We ran DFT-r2SCAN on thiospinel CoRh₂S₄ (space group Fd3̄m, #227) and found that its n(Co 3d) per atom summed over filled states is 7.5, its cobalt 3d band centre (filled states only, valence band top at zero) is -2.57 eV, its n(Rh 4d) per atom summed over filled states is 7.8, its rhodium 4d band centre (filled states only, valence band top at zero) is -2.81 eV, its n(S 3p) per atom summed over filled states is 4.5 and its sulfur 3p band centre (filled states only, valence band top at zero) is -4.04 eV.
We ran r2SCAN+rVV10 on BaCaBi (space group P4/nmm, #129) and found that its first-neighbor distance r(Ca–Bi) is 3.37 Å and its first-neighbor distance r(Ba–Bi) is 3.68 Å.
When BiInSbO₆ (space group P4₂nm, #102) is calculated with DFT-r2SCAN, the width of the photon-energy range with hyperbolic dispersion is 0.36 eV and the average interband ε₂ between 800 and 2500 nm is 1.4.
We ran DFT-r2SCAN on MnPd8Sn2 (space group Immm) and found that its average Bader volume of Mn is 11.3 Å^3, its average Bader volume of Pd is 17.2 Å^3 and its average Bader volume of Sn is 15.6 Å^3.
When ScMgIr₂Ga₂ (space group P3̄m1, #164) is calculated with DFT-r2SCAN, the n(Ga 4p) per atom summed over filled states is 2.4 and the mean energy of the filled gallium 4p states measured from the Fermi level is -3.80 eV.
When Sr3MgPtO6 (space group R-3c) is calculated with DFT-r2SCAN, the average Bader volume of Sr is 16.0 Å^3, the average Bader volume of Mg is 5.1 Å^3, the average Bader volume of Pt is 12.0 Å^3 and the average Bader volume of O is 14.0 Å^3.
We ran DFT-r2SCAN on HoCo4B (space group P6/mmm) and found that its shear elastic modulus is 77.9 GPa, its elastic modulus (E) is 203 GPa, its lateral contraction ratio ν is 0.30, its ρ is 9.37 g/cc, its hydrostatic bulk modulus is 170 GPa and its A_U is 0.07.
We ran DFT-r2SCAN on La₃MgAl₂O₉ (space group P3̄m1, #164) and found that its average Bader volume of La is 17.1 Å^3, its average Bader volume of Mg is 4.0 Å^3, its average Bader volume of Al is 3.0 Å^3 and its average Bader volume of O is 11.9 Å^3.
We ran DFT-r2SCAN on alpha-Np and found that its shear elastic modulus is 108 GPa, its elastic modulus (E) is 265 GPa, its lateral contraction ratio ν is 0.22, its ρ is 21.7 g/cc, its hydrostatic bulk modulus is 155 GPa and its A_U is 0.20. In the lab, Np (Pnma) shows a shear modulus of 82.8 GPa (polycrystal, 298 K, ultrasonic pulse overlap), a Young's modulus of 200 GPa (polycrystal, 298 K, From ultrasonic longitudinal and shear speeds), a Poisson's ratio of 0.22 (polycrystal, 298 K, From ultrasonic longitudinal and shear speeds), a density of 20.25 g/cm³ (orthorhombic) and a bulk modulus of 117 GPa (polycrystal, 298 K, ultrasonic pulse overlap).
When C₄H₁₀Bi (space group P2₁/c, #14) is calculated with r2SCAN+rVV10, the electron DOS mass m_de is 1.8 m_e, the conduction band effective density of states N_c at 300 K is 6.2e+19 cm^-3, the CB1–CB2 separation is 0.48 eV, the effective mass of holes is 1.7 m_e, the DOS effective mass m*_DOS (holes) is 2.2 m_e and the effective density of states in the valence band at 300 K is 8.3e+19 cm^-3.
We ran DFT-r2SCAN on CaPb (space group P4/mmm, #123) and found that its average Bader volume of Ca is 15.8 Å^3 and its average Bader volume of Pb is 43.0 Å^3.
When Mg₂Pt₃Cu (space group Cmmm, #65) is calculated with DFT-r2SCAN, the width of the photon-energy range with hyperbolic dispersion is 0.00 eV and the average interband ε₂ between 800 and 2500 nm is 28.